Q: What does r²SCAN give for monoclinic CHf₄N₂ (space group C2/m, No. 12)?
A: The E_form is -1.38 eV per atom.

Task: estimate the r²SCAN+rVV10 result for Ca2AsI (space group R-3m).
Answer: E_form -1.65 eV per atom

Q: What does r²SCAN give for Cu2CdIn2Se5 (space group Cm)?
A: The E_form is -0.59 eV per atom.

Task: estimate the r²SCAN result for MoPt2-type Pt₂V.
Answer: E_form -0.62 eV per atom
As measured, Pt2V (Immm) has a formation enthalpy of -111.6 kJ/mol (direct synthesis calorimetry at 1473 K).